DFT results

Within r2SCAN, Pb2TiHfO6 (space group Amm2) (remark: doubtful: it includes the strain energy of another functional's geometry) is found to have a heat of formation of -2.7 eV per atom.
BaSrNiAsO6 (space group I-4m2) was studied in rSCAN (remark: doubtful), where its electronic density of states near the Fermi level (within about 0.4 eV) equals 0.255 states/eV per atom.
Within r2SCAN, Co2ZrSi2 (space group I4/mmm) (+1.5% biaxial strain in the (001) plane) is found to have a D(E_F) of 0.468 states/eV per atom.
Within PBEsol, TaAl3 intermetallic (space group Cmmm) (on the lattice of TaW3) is found to have a calculated band gap of 0.0 eV. Experimentally, unstrained TaAl3 (I4/mmm) has a band gap of 0 eV (metallic, no gap).
the mercury antimonide Hg3Sb (space group Pmmm) (at 4 GPa) was studied in PBE, where its electronic density of states near the Fermi level (within about 0.2 eV) equals 0.424 states/eV per atom and its mean magnitude of the group velocity on the Fermi surface equals 9.362 10⁵ m/s.
PbTiO2Se (space group P4/mmm) (on the lattice of PbTiO2S) was studied in LDA (remark: doubtful), where its electronic density of states near the Fermi level (within about 0.2 eV) equals 0.101 states/eV per atom.
Within GLLB-SC, Na2CO3 (space group C2/m) (+3% biaxial strain in the (010) plane) (remark: doubtful) is found to have a hole effective mass (harmonic mean over directions) of 3.658 m₀.
Within rev-vdW-DF2, GeMnO3 (space group R-3) (on the lattice of GeTiO3) is found to have a magnetization M of 0.6 μ_B/atom.
Within PBE, the magnesium cadmium zinc oxide MgCdZn4O6 (space group P2/m) (-0.8% biaxial strain in the (001) plane) is found to have a calculated E_g (direct) of 1.078 eV.
CoAgCu2 (space group P2) was studied in EAM (force field), where its cell volume per atom equals 13 Å³/atom.
Within PBEsol, the scandium tantalum oxide ScTaO4 (space group P-4m2) is found to have a cell volume per atom of 10 Å³/atom.
Within HSE06, Ga3P2As (space group P3m1) is found to have a calculated band gap of 1.9 eV.
the strontium copper oxide SrCu2O2 (space group I4_1/amd) (-1% biaxial strain in the (110) plane) was studied in PBE, where its strain energy equals 1.347 meV/atom and its mean biaxial stress (tension positive) equals -1.343 GPa.
AgCuNiSn intermetallic (space group F-43m) was studied in r²SCAN+rVV10, where its electronic density of states near the Fermi level (within about 0.2 eV) equals 0.390 states/eV per atom and its mean magnitude of the group velocity on the Fermi surface equals 8.590 10⁵ m/s.
the tantalum molybdenum carbide Ta3MoC4 (space group Pm-3m) was studied in AM05, where its electronic density of states near the Fermi level (within about 0.2 eV) equals 0.391 states/eV per atom, its Hill shear modulus equals 227.3 GPa, its Young's modulus E in the Hill approximation equals 560.7 GPa, its c11 equals 789.2 GPa, its c12 equals 131.1 GPa and its c44 equals 176.8 GPa.
Within r2SCAN, a 2D sheet of copper fluoride CuF2 is found to have an electron affinity (EA) of 6.4 eV.
A 2D sheet of ordered Ta0.75Nb0.25S2 (+3% biaxial strain in its plane) was studied in PBEsol, where its work function equals 6.1 eV.
Pb3BPO3 (space group P6_3/mmc) was studied in PBEsol (remark: without LO-TO splitting), where its highest Γ-point phonon frequency equals 1185 cm-1.
Within PBEsol, the tin platinum sulfide Sn3PtS8 (space group R-3m) (+0.8% biaxial strain in the (0001) plane) is found to have a strain energy of 0.730 meV/atom and a mean biaxial stress (tension positive) of 0.706 GPa.
the copper zinc oxide CuZnO2 (space group Cm) was studied in PBE, where its electronic density of states near the Fermi level (within about 0.2 eV) equals 0.764 states/eV per atom and its spin polarization near the Fermi level equals -28.75 %.
Within r2SCAN, SiO2 (space group P6222) (-1% uniaxial strain along [0001]) is found to have a m_e* of 0.52 m₀. In experiments on SiO2 (amorphous), the electron mass is 0.5 m_e (film, tunnelling effective mass, thermally grown thin oxide, Fowler-Nordheim tunnelling).
theta-Al2O3 was studied in HSE06@PBE, where its calculated band gap equals 6.5 eV. In the lab, Al2O3 (C2/m) shows a band gap of 7.4 eV (θ).
Within PET-MAD-S 1.6+D3(BJ) (machine-learned potential), GaIn2NAs2 (space group I-4m2) is found to have a lowest zone-center optical phonon frequency (negative if imaginary) of 59.62 cm-1.
Fe2TiO4 (space group Fd-3m) was studied in r2SCAN, where its electronic density of states near the Fermi level (within about 0.4 eV) equals 0.434 states/eV per atom, its spin polarization near the Fermi level equals -100 % and its maximum spin magnetic moment on a single atom equals 3.645 μ_B. In the lab, Fe2TiO4 (phase not stated) shows an ordered moment of 4.2 μB (for Fe, 4.2 K).
Within PBE, tetragonal PbTiO3 (space group P4mm) is found to have a lowest zone-center optical phonon frequency (negative if imaginary) of 94.94 cm-1, a ⟨ε_∞⟩ of 6.150, a polarization-averaged long-wavelength refractive index of 2.480 and an optical anisotropy Δn (n_e − n_o) of -0.065. When it is measured, the electronic permittivity is 6.25 and the refractive index is 2.668 (ceramic, at 633 nm, 300 K, ellipsometry).
B2NP (space group P-6m2) was studied in LDA, where its cell volume per atom equals 12 Å³/atom.
Within PBEsol, the lanthanum hafnium oxide La4Hf3O12 (space group R-3) is found to have a cell volume per atom of 13 Å³/atom.
Within PBE, Bi2O2S (space group I4/mmm) is found to have a calculated E_g (direct) of 1.600 eV.
Within PET-OMAD-S+D3(BJ) (machine-learned potential), WMoS4 (space group P-6m2) (+0.5% uniaxial strain along [0001]) is found to have a cell volume per atom of 16 Å³/atom.
SnReSTe3 (space group P3m1) (at 2 GPa) was studied in r²SCAN+D3(BJ), where its unit-cell edge length a equals 3.527 angstrom, its lattice constant c equals 13.84 angstrom, its mass per unit volume equals 8.018 g/cm^3, its mean NN distance equals 2.784 angstrom and its average distance from the Sn site to its 3 nearest neighbors equals 2.571 angstrom.
Ta3W4Ag intermetallic (space group Pm) was studied in PBE, where its unit-cell edge length a equals 2.761 angstrom, its b-axis lattice constant equals 4.655 angstrom, its lattice constant c equals 10.63 angstrom, its mass per unit volume equals 16.92 g/cm^3, its mean NN distance equals 2.746 angstrom and its lattice angle β of the conventional cell equals 94.97 degrees.
Within PBE, the tungsten cobalt platinum phosphide W2CoPtP2 (space group Pmn2_1) is found to have an electronic density of states near the Fermi level (within about 0.4 eV) of 0.606 states/eV per atom.